Computed values

According to DFT-r2SCAN, CoGa₅U [P4/mmm] (+3% strain along the [001] axis, no transverse cell relaxation) (remark: without LO-TO splitting) has a top zone-centre optical mode of 249 cm⁻¹.

At the DFT-PBEsol level, Ge₃Ni₂PtSi₃ [Amm2] (under an applied pressure of 12 GPa) (remark: doubtful) shows a density of states within about 0.2 eV of the Fermi energy of 0.364 states/eV per atom.

According to MACE-MPA-0 (machine-learned potential), GaNbO₄ [C2/m] (+3% isotropic strain within the (001) plane) has a strain-induced change in total energy of 19.29 meV per atom and an avg. in-plane stress (+ = tension) of 7.385 GPa.

In the lab, Si2Y (P6/mmm) shows a volume of 17.71 Å³/atom (diffraction). According to DFT-r2SCAN, Si₂Y [Cmcm] has an average volume per atom of 20 Å3/atom.

According to SevenNet-l3i5+D3(BJ) (machine-learned potential), F₆H₈P₂Ti [P3̄m1] has a bulk modulus K of 28 GPa.

According to DFT-HSE06, Mg3HgAu2 [P4/mmm] (on the lattice of Mg3IrAu2) has a calculated VBM–CBM gap of 0.0 eV.

At the DFT-HSE06 level, ordered LaAl₀.₂₅Ga₀.₇₅O₃ [P1̄] shows a ΔE_f of -3.0 eV atom⁻¹.

At the DFT-PBEsol level, Al₃Ga₂InN₆ [P1] shows a ΔE_f of -0.9 eV atom⁻¹.